Computed values

ScGaO3 (R-3) was studied in GGA-PBEsol, where its volume equals 10.6 Å³ per atom.

Within r²SCAN, ordered In₀.₅Al₀.₅F₂ (Cc, No. 9) is found to have a volume of 13.6 Å³ per atom.

Within r2SCAN+rVV10, K4MgS3 (C2221) is found to have a volume of 29.7 Å³ per atom.

TaI₃Br (C2/m, No. 12) was studied in HSE, where its volume equals 40.9 Å³ per atom.

Within HSE, GaTlO₃ (C2/m, No. 12) is found to have a volume of 13.3 Å³ per atom.

Ga₁₆Y₇Sb (Cm, No. 8) was studied in r²SCAN, where its volume equals 21.0 Å³ per atom.

NbZr₃Hf₂Sc₂N₈ (Cmmm, No. 65) was studied in LDA, where its volume equals 11.1 Å³ per atom.

Within r²SCAN, KBa3CdAsS3 (R3m) is found to have a volume of 33.1 Å³ per atom.

HfN (P6₃/mmc, No. 194) (non-spin-polarized) was studied in r²SCAN, where its volume equals 11.8 Å³ per atom. In experiments on HfN (Fm-3m), the volume is 11.53 Å³/atom (diffraction).

Mo₅MnCa₄Ba₁₀O₃₀ (I4/m, No. 87) was studied in r2SCAN+U, where its volume equals 14.6 Å³ per atom.

Within r²SCAN, Ta₄Ti₁₃O₄N₁₅ (P-3m1, No. 164) is found to have a volume of 10.1 Å³ per atom.

Within r²SCAN, PtTe (R-3m, No. 166) is found to have a volume of 23.6 Å³ per atom. In experiments on PtTe (R-3m), the volume is 22.65 Å³/atom (diffraction).

Within r²SCAN, Re3N (P-6m2) is found to have a volume of 12.2 Å³ per atom.

Within r²SCAN, Rh₅La₆ (P-31m, No. 162) is found to have a volume of 26.9 Å³ per atom.

ordered Ge₀.₇₅Si₀.₂₅O₂ (P3₁21, No. 152) was studied in r²SCAN, where its volume equals 13.3 Å³ per atom.

ReMoSi₄ (P4/mmm, No. 123) was studied in r²SCAN, where its volume equals 13.2 Å³ per atom.

Ca₄Sb₆O₁₃ (Amm2, No. 38) was studied in HSE, where its volume equals 15.9 Å³ per atom.

HfCuCsSe₃ (Cmcm, No. 63) was studied in r2SCAN+rVV10, where its volume equals 26.0 Å³ per atom.

Within HSE06+D3, ScCuBa₂O₃Te (P4/nmm, No. 129) is found to have a volume of 18.2 Å³ per atom.

Within r²SCAN, Al₂GeO₅ (P-1, No. 2) is found to have a volume of 9.0 Å³ per atom.

Within r²SCAN, Rh₂BiTe₃ (Pm, No. 6) is found to have a volume of 24.3 Å³ per atom.

Within r²SCAN, HfSc₃N (R-3m, No. 166) is found to have a volume of 18.9 Å³ per atom.

Within r2SCAN0, Nb₄O₅ (I4/m, No. 87) is found to have a volume of 10.8 Å³ per atom. When Nb4O5 (P42/nmc) is measured, the volume is 11.83 Å³/atom (diffraction).

Na3BiO3 (I-43m) was studied in r²SCAN, where its volume equals 15.8 Å³ per atom.

Within r²SCAN, Sc₆Ba₅O₁₄ (Cmc2₁, No. 36) is found to have a volume of 18.4 Å³ per atom.

Zn₁₅HgGe₁₅Sb₃₂Po (P-4, No. 81) was studied in HSEsol, where its volume equals 28.5 Å³ per atom.

WNb₂Ag₂O₈F₂ (Pc, No. 7) was studied in r²SCAN, where its volume equals 12.6 Å³ per atom.

Within r2SCAN+rVV10, Y₂Se₃ (C2/c, No. 15) is found to have a volume of 28.5 Å³ per atom.

Within r²SCAN, RHO-type zeolite SiO2 (Im-3m) is found to have a volume of 23.0 Å³ per atom. Measurements on SiO2 (P3121) find a volume of 12.58 Å³/atom (diffraction).

RhFe₆NiSr₈O₂₄ (P4/mmm, No. 123) was studied in r²SCAN, where its volume equals 11.3 Å³ per atom.

Within r²SCAN, TiO₂ (C2/m, No. 12) is found to have a volume of 11.7 Å³ per atom. In the lab, TiO2 (P42/mnm) shows a volume of 10.41 Å³/atom (diffraction).

Zr₄SiCN₄ (R3m, No. 160) was studied in r²SCAN, where its volume equals 11.8 Å³ per atom.